RuLiGa₂ intermetallic (Fm3̄m) by PET-OMAD-S (machine-learned potential) → bulk modulus 118 GPa
Ba2YCu5S6 (C2/m), -0.75% biaxial strain in the (100) plane by MACE-MPA-0 (machine-learned potential) → strain energy per atom 0.810 meV/atom, average in-plane stress (tensile positive) -0.843 GPa
HAsS₃ (R3̄) by PBE+D3 → ΔE_f 0.2 eV atom⁻¹
WTi3N4 (P-3m1) by LDA → average volume per atom 9 Å3/atom
Fe4PtNi3 (Cmmm), +1% uniaxial strain along [010] by PBE → N(E) within ~0.2 eV of E_F 0.626 states/eV per atom, electron spin polarization in an energy window around E_F -45.98 %, maximum local spin moment 2.722 μB, strain energy per atom 0.773 meV/atom, longitudinal stress in uniaxial tension (+) or compression (−) 2.024 GPa
silver tin chloride (Ag₂SnCl₆) (P4/mnc) by PBE → mass per unit volume 3.384 g/cm³, average nearest-neighbor distance 2.516 angstrom, lattice parameter a 8.164 angstrom, unit-cell edge length c 8.056 angstrom, mean distance between the silver site and the 8 closest atoms 3.354 angstrom
BiInSeTe₂, sheet by LDA → ionisation energy 5.4 eV
InGa3N4 (Cm), -1.5% biaxial strain in the (100) plane by PBEsol → lattice parameter a 12.11 angstrom, b lattice parameter 3.217 angstrom, unit-cell edge length c 5.593 angstrom, mass per unit volume 6.516 g/cm³, average nearest-neighbor distance 1.955 angstrom, minimum first-shell distance around Ga 1.910 angstrom
lead mercury tin sulfide (Pb₄HgSnS₆) (P3̄m1) by SevenNet-l3i5 (machine-learned potential) (remark: without LO-TO splitting) → highest optical phonon frequency at Γ 247 cm^-1
Cu3Au-type Pd₃Mn by PBE → total magnetic moment per atom 1.1 μB per atom
MoSeTe (P6₃mc) by rev-vdW-DF2 → average volume per atom 23 Å3/atom
Sr2HgGa2O6 (R-3m) by PBE+D3 (remark: doubtful) → directionally averaged hole effective mass (harmonic mean) 1.250 m0
SnTiS₂Te₂ (Pm) by PBE+D3(BJ) → mean distance between the titanium site and the 3 closest atoms 2.384 angstrom
silver vanadium oxide (Ag₄VO₄) (I4̄) by PET-OMat-S (machine-learned potential) → average volume per atom 15 Å3/atom
cobalt silver telluride (CoAgTe₄) (P2/m), +1.5% biaxial strain in the (001) plane by LDA → N(E) within ~0.2 eV of E_F 0.558 states/eV per atom
HfZr2TaMo2 (Imm2), -3% biaxial strain in the (001) plane by PBEsol → average volume per atom 19 Å3/atom
B2 PtAl (Pm3̄m) by EAM (force field) → average volume per atom 15 Å3/atom
Zn₇GeO₈ (Cm) by r2SCAN → theoretical smallest valence-to-conduction band gap at the same k-point 1.417 eV
manganese(II) telluride (MnTe) (Cmc2₁), -0.75% uniaxial strain along [010] by PBEsol → average volume per atom 29 Å3/atom; vs experiment: unstrained MnTe (P63/mmc): volume = 25.70 Å³/atom (300 K, diffraction)
Nd2ZnTiO6 (P4/mmm), at 15 GPa by PBEsol → average volume per atom 11 Å3/atom
CuPt-type In₀.₅Ga₀.₅As, +4.5% biaxial strain in the (0001) plane by PET-OMat-S (machine-learned potential) → strain energy per atom 35.60 meV/atom, average in-plane stress (tensile positive) 4.348 GPa
VSn₃S₇Se (P3m1), -1% biaxial strain in the (0001) plane by rev-vdW-DF2 → total magnetic moment per atom 0.1 μB per atom
alpha-titanium (P6₃/mmc) by r2SCAN → average volume per atom 17 Å3/atom; vs experiment: volume = 17.64 Å³/atom (diffraction)
Y3In5N8 (Cmm2), -1.2% biaxial strain in the (001) plane by LDA → electron effective mass 0.19 m0